Calculated properties

LaNiAl4Ge2 (R-3m, rhombohedral)
functional: HSE06
remark: without LO-TO splitting
highest Γ-point phonon frequency: 330 cm-1

Cs2NaFeCl6 double perovskite (Fm-3m), +2.25% shear strain between [001] and [110]
functional: PBEsol+SOC
computed band-gap energy: 0.7 eV
lab value: Cs2NaFeCl6 (Fm-3m): optical gap 2.1 eV (roughly, at room temperature, by optical absorption and photoluminescence, on a single crystal)

BaSnF4 (Amm2, orthorhombic)
functional: HSE06
remark: doubtful: it includes the strain energy of another functional's geometry
E_form: -3.2 eV per atom

LiLaS2 (R-3m, rhombohedral)
functional: r²SCAN
electron band mass: 0.56 m0

MgScGa (P6_3/mmc, hexagonal)
functional: HSE06
computed band-gap energy: 0.0 eV

Ti2SiC (R3m, rhombohedral)
functional: HSE06
remark: without LO-TO splitting
highest Γ-point phonon frequency: 660 cm-1

InGaAlAs3 (P6_3mc, hexagonal)
functional: PET-OMat-S (machine-learned potential)
bulk modulus B0: 57 GPa

CsLiGeF6 (P312)
functional: r²SCAN
electron band mass: 0.62 m0

Sr2Zn3 (P-3m1)
functional: PBEsol
minimum optical phonon frequency ω_min at the Γ point (imaginary modes negative): 49.48 cm-1
basal-plane resistivity due to electron-phonon scattering at room temperature: 23.50 μΩ·cm
phonon contribution to the c-axis resistivity at room temperature: 46.48 μΩ·cm
λep: 0.448
electronic mean free path at room temperature: 6.196 nm

Ba3CaFe2O9 (P-3m1, trigonal)
functional: PBEsol
unit cell dimension a: 5.627 angstrom
c-axis length: 6.997 angstrom
volumetric mass density: 6.125 g/cm3
mean nearest-neighbour distance: 2.046 angstrom

NiAg2Zn3 (P4/mmm)
functional: PBEsol
E_form: -0.1 eV per atom

KNaPbHgCl6 (R3, rhombohedral)
functional: PET-MAD-S 1.6 (machine-learned potential)
E_form: -1.5 eV per atom

SrRu2S4O2 (C2)
functional: MACE-MPA-0 (machine-learned potential)
remark: doubtful: it relaxed to a cell whose proportions differ from the given one's by over 8%
volume: 19 Å^3/atom

NiZrF6 (Fm-3m)
functional: HSE06
volume: 16 Å^3/atom

ScNbMoGa (P4mm), +1% biaxial strain in the (110) plane, other dimensions held
functional: HSE06
computed band-gap energy: 0.0 eV

Al4SnSiSe2 (I-4, tetragonal)
functional: PBEsol
remark: doubtful
εs: 15